{"formula": "Nb3Sn", "sg": "Pm-3m", "xc": "GGA-PBE", "average volume per atom [A^3/atom]": 18.9, "lab value": "Nb3Sn (Pm-3n): volume 18.49 Å³/atom (diffraction)"}
{"formula": "indium(III) antimonide", "case": "under uniaxial strain of +0.5% in the [111] direction", "xc": "PET-MAD-S 1.6 (machine-learned potential)", "average volume per atom [A^3/atom]": 35.1, "lab value": "unstrained InSb (F-43m): volume 34.12 Å³/atom (diffraction)"}
{"formula": "sodium nickelate", "sg": "Cmcm", "case": "FM", "xc": "GGA-PBEsol", "average volume per atom [A^3/atom]": 9.8, "lab value": "NaNiO2 (C2/m): volume 9.98 Å³/atom (diffraction)"}
{"formula": "Ta10Ge3Si3", "sg": "Fmm2", "case": "under uniaxial strain of -1% in the [100] direction", "xc": "GGA-PBE", "average volume per atom [A^3/atom]": 16.3}
{"formula": "cubic CaZrO3", "sg": "Pm-3m", "xc": "r2SCAN meta-GGA", "average volume per atom [A^3/atom]": 13.9, "lab value": "volume 12.99 Å³/atom (diffraction)"}
{"formula": "Ba3SrO4", "sg": "Pm-3m", "case": "under uniaxial strain of +3% in the [001] direction", "xc": "rigid-ion Morse (force field)", "average volume per atom [A^3/atom]": 20.4}
{"formula": "Sn3PO4F3", "sg": "R3", "xc": "GGA-PBE", "average volume per atom [A^3/atom]": 18.4, "lab value": "volume 17.34 Å³/atom (diffraction)"}
{"formula": "GaIn2", "sg": "P-3m1", "xc": "PW91", "average volume per atom [A^3/atom]": 24.7}
{"formula": "ScSbSTe2", "sg": "Cm", "xc": "PET-OMAD-S (machine-learned potential)", "average volume per atom [A^3/atom]": 27.7}
{"formula": "PbLa2TiO6", "sg": "R32", "case": "at 6 GPa", "xc": "GGA-PBE", "average volume per atom [A^3/atom]": 16.4}
{"formula": "cubic diamond (carbon)", "xc": "rVV10", "average volume per atom [A^3/atom]": 5.8, "lab value": "volume 5.67 Å³/atom (293 K, diffraction)"}
{"formula": "lithium metasilicate", "sg": "Cmc2_1", "case": "biaxially strained by -2.4% in the (001) plane", "xc": "rigid-ion Morse (force field)", "average volume per atom [A^3/atom]": 9.7, "lab value": "unstrained Li2SiO3 (Cmc21): volume 9.83 Å³/atom (298 K, diffraction)"}
{"formula": "ScGaAlN3", "sg": "I4mm", "case": "-3% biaxial strain in the (001) plane", "xc": "CHGNet 0.3.0+D3(BJ) (machine-learned potential)", "average volume per atom [A^3/atom]": 9.5}
{"formula": "CSi3O8", "sg": "P3m1", "xc": "MACE-MPA-0 (machine-learned potential)", "average volume per atom [A^3/atom]": 15.3}
{"formula": "NbMoS3Se", "sg": "P3m1", "xc": "GFN1-xTB (tight binding)", "remark": "doubtful: it relaxed to a cell whose proportions differ from the given one's by over 8%", "average volume per atom [A^3/atom]": 17.3}
{"formula": "PdNi3Si4", "sg": "Pm", "case": "biaxially strained by +0.75% in the (001) plane", "xc": "GFN1-xTB (tight binding)", "remark": "doubtful: it relaxed to a cell whose proportions differ from the given one's by over 8%", "average volume per atom [A^3/atom]": 14.4}